{"formula": "AuScO₂", "sg": "#166", "xc": "SevenNet-l3i5 (machine-learned potential)", "lowest optical phonon at the zone centre (negative if imaginary) [cm⁻¹]": 102.5}
{"formula": "Fe₂CoCuB₄", "sg": "#44", "case": "-1.6% strain applied along the [100] axis", "xc": "DFT-PBEsol", "volume [Å³ per atom]": 7.8}
{"formula": "Sc₃ZrIr₂Rh₂", "sg": "#99", "xc": "DFT-r2SCAN", "density [g/cm³]": 9.987, "mean distance to the nearest neighbour [Å]": 2.793, "lattice constant a [Å]": 3.197, "lattice constant c [Å]": 13.28, "mean distance from the Sc site to its 14 nearest neighbours [Å]": 2.986}
{"formula": "Fe₂CoAlC", "sg": "#123", "case": "under 3 GPa", "xc": "DFT (LDA)", "remark": "doubtful", "volume [Å³ per atom]": 9.6}
{"formula": "Hg₆Zn₄Se₂TeS₇", "sg": "#6", "xc": "PET-OMat-S (machine-learned potential)", "remark": "without LO-TO splitting", "top optical phonon [cm⁻¹]": 298}
{"formula": "Zr₄WC₄", "sg": "#87", "xc": "DFT-r2SCAN", "energy of formation [eV per atom]": -0.82}
{"formula": "NaLi₂Ba₃SbBi₂", "sg": "#44", "xc": "DFT-HSE06", "calculated band gap [eV]": 1.16}
{"formula": "Cd₂HgZnSe₄", "sg": "#44", "xc": "DFT-PBEsol", "energy of formation [eV per atom]": -0.48}
{"formula": "strontium zirconate (SrZrO₃)", "sg": "#161", "xc": "MACE-MPA-0 (machine-learned potential)", "volume [Å³ per atom]": 14.5, "experiment": "SrZrO3 (Pnma): volume 13.79 Å³/atom (diffraction)"}
{"formula": "bromellite (beryllium oxide)", "case": "+1.8% shear deformation between [112̄0] and [11̄00]", "xc": "DFT-r2SCAN", "energy relative to the unstrained cell [meV/atom]": 1.154, "shear stress [GPa]": 2.984}
{"formula": "IrNiCuAl", "sg": "#99", "xc": "r2SCAN+rVV10", "density of states within about 0.2 eV of the Fermi level [states/eV per atom]": 0.636, "mean Fermi velocity [10⁵ m/s]": 3.321}
{"formula": "HfRh₆Sn", "sg": "#123", "xc": "DFT-PBEsol", "volume [Å³ per atom]": 14.8}